DFT results

At the BEEF-vdW level, LaAuSb2 (lanthanum gold antimonide) in P4/nmm shows a B0 of 60 GPa. According to r2SCAN meta-GGA, La2MnGe4 (lanthanum manganese germanide) in Amm2 has a B0 of 70 GPa. Experiment gives GeTe (R3m) a bulk modulus of 35 GPa (synchrotron powder XRD in a diamond anvil cell). At the revTPSS, Reuss's bound, as under hydrostatic pressure level, α-germanium monotelluride in R3m shows a B0 of 35 GPa. When Sn (Fd-3m) is measured, the bulk modulus is 42.5 GPa (semiconducting form). At the MS2 level, alpha-elemental tin shows a B0 of 42 GPa. Experiment gives MgCu2 (Fd-3m) a bulk modulus of 88 GPa (single crystal, 300 K, adiabatic, from single-crystal elastic constants). According to rVV10, intermetallic MgCu2 in Fd-3m has a B0 of 91 GPa. Measurements on K (Im-3m) find a bulk modulus of 3.2 GPa (bcc, 298 K). According to revTPSS, bcc potassium metal has a B0 of 3 GPa. At the r2SCAN+U level, CaMn5O7 (calcium manganese oxide) in P2_1/m shows a B0 of 129 GPa. As measured, SrIrO3 (Pnma) has a bulk modulus of 187.1 GPa. According to r2SCAN meta-GGA, SrIrO3 in R-3c has a B0 of 190 GPa. In experiments on YSb (Fm-3m), the bulk modulus is 66 GPa (NaCl type). According to optB86b-vdW, NaCl-type yttrium monoantimonide has a B0 of 64 GPa. At the r2SCAN meta-GGA level, Ce2H4Se in R-3m shows a B0 of 72 GPa. According to r2SCAN meta-GGA, Ni2CuAgN (nickel copper silver nitride) in P4/mmm has a B0 of 192 GPa. Experiment gives Na (Im-3m) a bulk modulus of 6.8 GPa (300 K). At the MS2 level, elemental sodium in Im-3m shows a B0 of 8 GPa. At the r2SCAN meta-GGA level, Ir4La2Sb3As in P-4m2 shows a B0 of 146 GPa. According to r2SCAN meta-GGA, calcium nickel nitride in P4/mmm has a B0 of 109 GPa. At the r2SCAN meta-GGA level, intermetallic TiV6W5 in Immm shows a B0 of 236 GPa. According to r2SCAN meta-GGA, intermetallic VCo7 in P-6m2 has a B0 of 207 GPa.